Computed values

CsCl-type LaZn, biaxially strained by -1% in the (111) plane
functional: LDA
calculated VBM–CBM gap: 0.00 eV
experiment: unstrained LaZn (B2, Pm-3m): band gap = 0 eV (a metal, no gap)

PdCo3 in P-6m2, #187
functional: PBE
E_f: 0.08 eV/atom

TaNbCSi in R3m, #160
functional: LAK
remark: doubtful: it includes the strain energy of another functional's geometry
E_f: -0.36 eV/atom

ScLuIn2O6 in P-3m1, #164
functional: MACE-MPA-0 (machine-learned potential)
c44: 66.30 GPa
polycrystalline Poisson's ratio ν (Hill average): 0.337
polycrystalline longitudinal sound velocity: 5.871 km s⁻¹
transverse sound velocity v_t of the polycrystalline aggregate: 2.910 km s⁻¹
Debye characteristic temperature from elastic data: 406.6 K

TaNbVN3 in P3m1, #156
functional: PBEsol
density of states within about 0.4 eV of the Fermi energy: 0.148 states/eV per atom

MgCdZn2O4 in I4/mmm
functional: MACE-MPA-0 (machine-learned potential)
E_f: -1.65 eV/atom

YScCoNi in Pmc2_1, #26
functional: SevenNet-0 (machine-learned potential)
remark: doubtful: it relaxed to a cell whose proportions differ from the given one's by over 8%
VRH shear modulus G: 20.04 GPa
Young's modulus (Voigt–Reuss–Hill average): 56.15 GPa

MnBr2 in C2/m, +1.6% biaxial strain in the (001) plane, other dimensions held
functional: HSEsol
calculated VBM–CBM gap: 4.37 eV
experiment: MnBr2 (P-3m1): band gap = 5.1 eV (film, 2 layers, 1.7 K, scanning tunnelling spectroscopy)

AuCu3-type LaBi3
functional: PBE+D3
volume: 30.5 A^3/atom

TiSiC2 in P3m1, #156
functional: PBE
c13: 102.0 GPa
c33: 351.6 GPa
c44: 48.01 GPa
polycrystalline Poisson's ratio ν (Hill average): 0.303
polycrystalline longitudinal sound velocity: 9.104 km s⁻¹
transverse sound velocity v_t of the polycrystalline aggregate: 4.835 km s⁻¹

LiLa2ZnGa2 in P-6m2
functional: PBE
mass density: 5.612 g/cm3
mean NN distance: 2.870 Å
a-axis length: 4.594 Å
unit-cell parameter c: 7.928 Å
Ga-site bond length averaged over the 3 nearest neighbours: 2.652 Å

Ru2PS2Br in P2_1, #4, biaxially strained by +2.25% in the (001) plane
functional: PET-MAD-S 1.6 (machine-learned potential)
volume: 17.0 A^3/atom

TaCrC2 in R-3m, #166
functional: PBE
net magnetic moment μ: 0.41 Bohr magnetons per atom

BeZnSTe in Cm, #8, biaxially strained by -0.8% in the (001) plane
functional: PBEsol
volume: 20.1 A^3/atom

K2TaNbO6 in P4/mmm, at 2 GPa
functional: rSCAN
remark: doubtful
hole conductivity effective mass (directional harmonic mean): 1.463 mₑ

VNbSe4 in P-6m2, #187, +1.6% equibiaxial strain in (0001), other strain components zero
functional: PBE+D3(BJ)
mean NN distance: 2.555 Å
shortest center-to-vertex distance in the Nb coordination polyhedron: 2.593 Å
longest Nb bond length in the first coordination shell: 2.593 Å

ZrHf4N5 in I4/mmm
functional: PET-OMat-S (machine-learned potential)
VRH shear modulus G: 133.9 GPa
Young's modulus (Voigt–Reuss–Hill average): 341.2 GPa
c11: 420.6 GPa
c12: 213.3 GPa
c13: 121.6 GPa
c33: 512.7 GPa

Zn6S2Se3Te in P3m1, #156, shear strain of +1.5% between the [0001] and [1-100] directions
functional: r2SCAN
calculated E_g (direct): 0.854 eV

CdI2-type NiTe2
functional: LDA (VWN)
density of states within about 0.2 eV of the Fermi energy: 0.532 states/eV per atom
average Fermi velocity: 5.977 10⁵ m/s

TiMoC2 in R-3m, #166, uniaxial strain ∥ [0001]: +2.4%
functional: r2SCAN
a-axis length: 3.039 Å
unit-cell parameter c: 15.51 Å
mass density: 6.738 g/cm3
mean NN distance: 2.174 Å
shortest center-to-vertex distance in the C coordination polyhedron: 2.169 Å
longest C bond length in the first coordination shell: 2.190 Å

TaSnSe4 in P-3m1
functional: PBE+D3(BJ)
mass density: 7.306 g/cm3
mean NN distance: 2.657 Å
a-axis length: 3.648 Å
unit-cell parameter c: 12.14 Å
Ta-site bond length averaged over the 6 nearest neighbours: 2.632 Å

NaGaSeTe in P4/mmm
functional: optB86b-vdW
calculated VBM–CBM gap: 0.00 eV

cubic SrTiO3 in Pm-3m, #221, +4.5% equibiaxial strain in (001), other strain components zero
functional: PET-OMat-S (machine-learned potential)
wavenumber of the lowest-lying optical phonon at the Brillouin zone centre (negative if imaginary): -312.2 cm^-1

elpasolite Na2LiAlH6, +2% strain along [110], no Poisson relaxation
functional: PBEsol
calculated E_g (direct): 2.610 eV

La2GeCl2 in R-3m, #166
functional: LDA (VWN)
hole conductivity effective mass (directional harmonic mean): 0.811 mₑ

WCSe, sheet, +1.5% biaxial strain in its plane
functional: PET-OMAD-S (machine-learned potential)
strain-induced change in total energy: 2.130 meV atom⁻¹
mean normal membrane stress (tension positive): 1.065 N/m

MoCo2B4 in Immm, #71
functional: LAK
density of states within about 0.2 eV of the Fermi energy: 0.262 states/eV per atom

K3NaSe2O6 in P-3, #147
functional: PBE
remark: doubtful: it includes the strain energy of another functional's geometry
E_f: -1.43 eV/atom

GeSiO4 in Cmmm, #65, uniaxial strain ∥ [100]: -2%
functional: PBE
remark: without LO-TO splitting
highest Γ-point phonon frequency: 868 cm^-1

Ta2W3VC6 in Cm, #8
functional: r2SCAN
volume: 10.6 A^3/atom

Cs2SnI6 in Fm-3m, +1.5% biaxial strain in the (001) plane
functional: HSEsol
calculated E_g (direct): 0.625 eV

GaAl2PAs2 in P3m1, #156, biaxially strained by +1% in the (0001) plane
functional: GFN1-xTB (tight binding)
volume: 22.4 A^3/atom